D024 TiPd3: calculated and measured properties

### Lattice constant c
| source | value | notes |
|---|---|---|
| BLYP | 9.224 Å | calculated |
| GGA-PBE | 9.065 Å | calculated |
| r²SCAN | 8.991 Å | calculated |
| OFR2 | 8.944 Å | calculated |
| GGA-PBEsol | 8.929 Å | calculated |
| LDA | 8.849 Å | calculated |
| vdW-DF-cx | 8.95 Å | calculated |
| AM05 | 8.923 Å | calculated |
| r2SCAN0 | 8.93 Å | calculated |
| HSE06+D3 | 8.824 Å | calculated |
| HSE | 8.971 Å | calculated |
| revPBE+D3 | 8.884 Å | calculated |
| PBE0 | 8.97 Å | calculated |
| vdW-DF3-opt2 | 8.992 Å | calculated |
| experiment | 8.964 Å | - |
| experiment | 8.96 Å | D0_24 |
| experiment | 8.98 Å | DO24 |
| experiment | 8.974 Å | TiNi3 type |

### Lattice constant a
| source | value | notes |
|---|---|---|
| PBE0 | 5.497 Å | calculated |
| rev-vdW-DF2 | 5.512 Å | calculated |
| OFR2 | 5.478 Å | calculated |
| GGA-PBEsol | 5.47 Å | calculated |
| HSE | 5.496 Å | calculated |
| vdW-DF2 | 5.711 Å | calculated |
| r²SCAN | 5.506 Å | calculated |
| BLYP | 5.645 Å | calculated |
| AM05 | 5.463 Å | calculated |
| LDA | 5.421 Å | calculated |
| revPBE+D3 | 5.441 Å | calculated |
| GGA-PBE | 5.55 Å | calculated |
| MS2 | 5.483 Å | calculated |
| revTPSS | 5.475 Å | calculated |
| experiment | 5.49 Å | DO24 |

### Formation energy
| source | value | notes |
|---|---|---|
| r²SCAN | -0.658 eV/atom | calculated |
| rVV10 | -0.62 eV/atom | calculated |
| r2SCAN0 | -0.756 eV/atom | calculated |
| HSE | -0.73 eV/atom | calculated |
| GGA-PBEsol | -0.684 eV/atom | calculated |
| GGA-PBE | -0.65 eV/atom | calculated |
| r2SCAN-L | -0.605 eV/atom | calculated |
| vdW-DF-cx | -0.68 eV/atom | calculated |
| BLYP | -0.624 eV/atom | calculated |
| OFR2 | -0.674 eV/atom | calculated |
| AM05 | -0.683 eV/atom | calculated |
| PBE0 | -0.756 eV/atom | calculated |
| LDA | -0.702 eV/atom | calculated |
| vdW-DF3-opt2 | -0.67 eV/atom | calculated |
| experiment | -260 kJ/mol, or -0.6737 eV/atom | formation enthalpy, powder, direct synthesis calorimetry |
| experiment | -260 kJ/mol, or -0.674 eV per atom | formation enthalpy |